With PET-OMat-S (machine-learned potential), we obtain for PtPdSn2 (space group P-3m1) an incompressibility of 108 GPa.
With PET-OMat-S (machine-learned potential), we obtain for Pd2GeSi (space group P2_1) a frequency of the lowest Γ-point optical mode (negative values denote imaginary frequencies) of 63.42 cm-1.
Calculations on LaScO3 (lanthanum scandium oxide) (space group P3m1) (2 GPa) with DFT (r2SCAN) yield a reciprocal of the direction-averaged inverse hole effective mass of 2.030 m_e.
With DFT (r2SCAN), we obtain for Rb2PdI6 (rubidium hexaiodopalladate(IV)) (space group Fm-3m) (remark: doubtful: the gap is so narrow that the bands may be crossed or inverted) a theoretical lowest direct bandgap of 0.078 eV.
With DFT-PBEsol, we obtain for MgGeN2 (space group P3m1) (-2.25% biaxial strain in the (0001) plane) a strain energy Es of 13.59 meV/atom and a mean in-plane stress (negative in compression) of -7.931 GPa.
Calculations on Sn2Ge2SeTe3 (space group Pm) (-1.5% strain applied along the [100] axis) with rev-vdW-DF2 (remark: doubtful: the gap is so narrow that the bands may be crossed or inverted) yield a theoretical energy gap of 0.14 eV.
With DFT-PBEsol, we obtain for In3GaP4 (space group Amm2) (+1.5% isotropic strain within the (001) plane) an a-axis length of 4.139 Å, a cell parameter along the b axis of 8.284 Å, a c-axis length of 11.36 Å, a density of 4.587 g/cc, a mean nearest-neighbour (NN) spacing of 2.464 Å and a shortest Ga nearest-neighbour distance of 2.400 Å.
Calculations on Hg4MgSeTe4 (space group I-4) (+1.5% [110] uniaxial strain, lateral dimensions fixed) with r2SCANh yield a theoretical energy gap of 0.44 eV.
Calculations on ZnCdNb2O7 (space group Imma) with DFT-PBEsol yield a ΔEf of -2.11 eV atom⁻¹.
With revTPSS, we obtain for WC-type niobium mononitride (-2.4% isotropic strain within the (10-10) plane) a DOS near EF (about ±0.2 eV) of 0.110 states/eV per atom, a strain energy Es of 30.41 meV/atom and a mean in-plane stress (negative in compression) of -19.09 GPa.
Calculations on Ta3NbN4O4 (space group Cm) (+1% biaxial strain in the (001) plane) with MACE-MPA-0 (machine-learned potential) yield a strain energy Es of 3.145 meV/atom and a mean in-plane stress (negative in compression) of 3.592 GPa.
Calculations on TeMoO6 (space group P4mm) with DFT-PBEsol yield an electron band mass of 0.34 m_e.
With PET-OMAD-S (machine-learned potential), we obtain for a two-dimensional crystal of GeBi2Se2Te2 (uniaxial strain of +2% in the sheet plane, transverse to the shortest primitive vector) a strain energy Es of 1.499 meV/atom and a 2D uniaxial stress σ (positive in tension) of 1.101 N/m.
With PET-OMat-S (machine-learned potential), we obtain for V2SnGeH2 (space group Pmm2) a shear modulus (VRH average) of 72.91 GPa, a Young's modulus E in the Hill approximation of 183.1 GPa, a Poisson's ratio (Voigt–Reuss–Hill average) of 0.255, a polycrystalline longitudinal sound velocity of 5.636 km s⁻¹, a transverse wave speed cT in a polycrystalline solid of 3.231 km s⁻¹ and a ΘD (elastic) of 470.7 K.
With WC, we obtain for bcc elemental iron (space group Im-3m) a total magnetic moment per atom of 2.15 μB/atom. In the lab, it shows a saturation moment per atom of 2.2 μB (bcc).
Calculations on alpha-mercuric sulfide with PET-OMat-S+D3(BJ) (machine-learned potential) yield a volume per atom of 23.7 Å³/atom. Experimentally, it has a volume of 23.55 Å³/atom (diffraction).